* Ge1 La2 Mg6 Si1 in Amm2, orthorhombic: PET-OMat-S (machine-learned potential) G_H 33.63 GPa, E_VRH 81.44 GPa, isotropic Poisson ratio (VRH) 0.211, isotropic aggregate V_P 5.085 km/s, transverse elastic wave velocity in the polycrystal 3.077 km/s, θ_D from elastic constants 348.6 K
* La2CdZnP2O2 in P-4m2: GGA-PBEsol average volume per atom 18.3 Å³/atom
* Al3 B1 P4 in R3m, rhombohedral: mTASK computed min. direct gap 2.100 eV
* Au1 Pd9 Sn2 in P4/mmm, tetragonal: HSE computed energy band gap 0.00 eV
* Cu4 Sn2 Sr1 in I4/mcm, tetragonal: HSE12s computed energy band gap 0.00 eV
* ZrV2Te4 in Cm: LDA (remark: doubtful: it includes the strain energy of another functional's geometry) E_f -0.42 eV per atom
* Cr1 Ta11 in Cmmm, orthorhombic: PET-OMat-S (machine-learned potential) average volume per atom 17.8 Å³/atom
* manganese sulphate in Cmcm, orthorhombic, +4.5% shear strain between [010] and [100]: r²SCAN directional harmonic mean hole mass ⟨1/m_h*⟩⁻¹ 1.307 m_0, largest local magnetic moment (spin contribution) 4.599 μB, ΔE vs. the undeformed cell 2.343 meV/atom, shear stress τ 1.411 GPa; vs expt.: unstrained MnSO4 (Cmcm): ordered moment = 4.8 μB (for Mn, 4.2 K, neutron powder diffraction)
* Cu4 In3 Sb2 Sn3 in R3m, rhombohedral, on the lattice of Au4In3Sn3Sb2: r²SCAN near-Fermi-level density of states (DOS, window half-width ≈ 0.4 eV) 0.441 states/eV per atom
* Ca1 K2 Se2 in P-3m1, trigonal, +1.6% biaxial strain in the (10-10) plane: LDA average electron effective mass 0.24 m_0
* Ag1 Co1 Ru6 in P2/m, monoclinic: r²SCAN (remark: doubtful) E_f 0.28 eV per atom
* Be1 Hg2 S1 Se2 in Cmc2_1, orthorhombic: HSE average electron effective mass 0.13 m_0
* As1 Te1 in Fm-3m, cubic, +0.5% uniaxial strain along [001]: r²SCAN average volume per atom 25.8 Å³/atom
* SnGeSe2 in P4/mmm: GGA-PBEsol E_f -0.30 eV per atom
* Ge1 Ir1 in C2/m, monoclinic: optPBE-vdW average volume per atom 16.7 Å³/atom; vs expt.: Ge1 Ir1 (Pnma): volume = 15.37 Å³/atom (diffraction)
* Al5 Co4 Mo1 in P4/mmm, tetragonal, -2.4% biaxial strain in the (001) plane: HSE (remark: doubtful) ΔE vs. the undeformed cell 11.53 meV/atom